According to r2SCAN, KCoC4O4 [I-4] has an average volume per atom of 17 A^3/atom. Measurements on KCoC4O4 (C2/c) find a volume of 17.84 Å³/atom (diffraction).
According to PET-OMat-S (machine-learned potential), Co4PtCu [P-6] has a K0 of 188 GPa.
At the r2SCAN level, Mn3Pt [Pm-3m] (spins up-up-down) (remark: doubtful) shows an average volume per atom of 14 A^3/atom.
At the PBEsol level, YScCO [P6_3mc] shows an imaginary part of the refractive index at 193 nm of 1.478.
According to HSE06, Mn3Pt2Fe3 [R-3m] (at 1.5 GPa) (remark: not the ground state) has a calculated bandgap of 0.0 eV.
At the r2SCAN+D4 level, C10H12N2O4 [P-1] (remark: doubtful: it includes the strain energy of another functional's geometry) shows an enthalpy of formation of -0.4 eV atom⁻¹.
At the PBEsol level, HfGeO4 [I-4m2] shows a G_VRH of 59.74 GPa, a modulus of elasticity (Hill average) of 161.8 GPa, an elastic tensor component C11 of 322.3 GPa, an elastic tensor component C12 of 101.6 GPa and an elastic tensor component C13 of 139.4 GPa.
According to rVV10, C22H14N2 [P21/c] (at 1 GPa) has a softest optical mode frequency at q = 0 (negative if unstable) of 44.32 cm-1.
At the MACE-MPA-0 (machine-learned potential) level, Mn3Zn11 [Immm] ((001) biaxial strain, ε = -2%) shows an average volume per atom of 15 A^3/atom.
At the PBEsol level, Zr2Sn [P6_3/mmc] (remark: doubtful) shows an electronic DOS in a window of about ±0.2 eV centered on the Fermi energy of 0.393 states/eV per atom.
According to HSE06, Y4CNS2 [P2/m] ((001) biaxial strain, ε = +0.8%) has a calculated bandgap of 0.0 eV.
At the HSEsol level, Zr4CrC2N3 [I4mm] (remark: not the ground state) shows a calculated bandgap of 0.0 eV.
According to HSE06, rhombohedral LaCuO3 ((0001) biaxial strain, ε = +0.5%) has an electronic DOS in a window of about ±0.2 eV centered on the Fermi energy of 0.161 states/eV per atom.
According to TM, Sn3Se4Te2 [P3m1] (with the lattice vectors of Mo3Se4Te2) has an electronic DOS in a window of about ±0.2 eV centered on the Fermi energy of 0.556 states/eV per atom.
At the PET-OMat-S (machine-learned potential) level, B1 calcium oxide shows a K0 of 108 GPa. As measured, CaO (Fm-3m) has a bulk modulus of 105.9 GPa (polycrystal, 298 K, adiabatic).
According to HSEsol, Fe5Pt4Ni [P4/mmm] has a calculated bandgap of 0.0 eV.
At the r2SCAN level, URh2Si2 [P4/nmm] shows an electronic DOS in a window of about ±0.2 eV centered on the Fermi energy of 0.878 states/eV per atom, a spin polarisation in the vicinity of the Fermi level of 51.11 % and a maximum local spin moment of 2.305 Bohr magnetons. Measurements on URh2Si2 (ThCr2Si2 type, I4/mmm) find an ordered moment of 2 μB (for U).
At the SevenNet-l3i5 (machine-learned potential) level, Ca2Ag7AuP4 [Pm] ((001) biaxial strain, ε = +2.4%) shows an average volume per atom of 20 A^3/atom.
At the LDA (VWN) level, CaB2S4 [I4/m] shows a calculated bandgap of 2.6 eV.
According to r2SCAN, RbPbAs [P6_3mc] has a calculated minimum direct energy gap of 0.760 eV.
According to OFR2, Pt5Cu [P4/mmm] has an enthalpy of formation of 0.0 eV atom⁻¹.
According to rVV10, C2H6Se6 [P2_1/c] has a conduction-band effective mass of 1.31 m_0.
According to AM05, AlGa [R-3m] ((0001) biaxial strain, ε = -0.5%) (remark: doubtful: the k-mesh, or the interpolation on it, may be too coarse) has an average volume per atom of 16 A^3/atom.
According to LDA, C24H56BiI9N4 [P-1] has a calculated bandgap of 2.1 eV. In the lab, it shows an optical gap of 1.58 eV (absorption onset).
At the DD-r2SCANH level, carbon disulfide (CS2) [P4_2/mnm] (pressurized to 2 GPa) shows a calculated bandgap of 3.9 eV.
At the r2SCAN level, ScRhSnAl4 [P4/mmm] shows a calculated density of 4.979 g/cm^3, an average nearest-neighbor distance of 2.652 Å, a lattice parameter a of 4.278 Å, a lattice parameter c of 6.824 Å and a ⟨d⟩ from the Sn site to its 12 NNs of 3.000 Å.
At the r2SCAN level, Sr2FeTaO6 [Fm-3m] shows a lattice parameter a of 7.962 Å, a calculated density of 6.686 g/cm^3 and an average nearest-neighbor distance of 2.148 Å.
According to HSEsol, Sc4CP2 [I4/mmm] has an average volume per atom of 17 A^3/atom.
At the rVV10+SOC level, manganese thiogallate (MnGa2S4) [P-3m1] (remark: not the ground state) shows a magnetic moment per atom of 0.7 μB/atom.
At the MACE-MPA-0 (machine-learned potential) level, ZrSi3C4 [Amm2] shows an average volume per atom of 12 A^3/atom.
According to r2SCAN, Co6PtNi2 [P-3m1] (remark: doubtful: it includes the strain energy of another functional's geometry) has an enthalpy of formation of 0.0 eV atom⁻¹.
According to GAM, CoPd3Au2Sn8 [Pm] (remark: doubtful: it includes the strain energy of another functional's geometry) has an enthalpy of formation of -0.1 eV atom⁻¹.